Simulation summary

TiO (Fm-3m)
functional: r2SCAN meta-GGA
volume: 9.7 Å³/atom
experiment: volume 9.11 Å³/atom (diffraction)